Simulation summary

Crystal	Symmetry	experiment	Theory	Volume [Å³/atom]
Ba2Pd3Ag	P63/mmc	-	r2SCAN meta-GGA	23
Mn2ZnAs2	Cm	Mn2ZnAs2 (P-3m1): volume = 19.13 Å³/atom (diffraction)	r2SCAN meta-GGA	19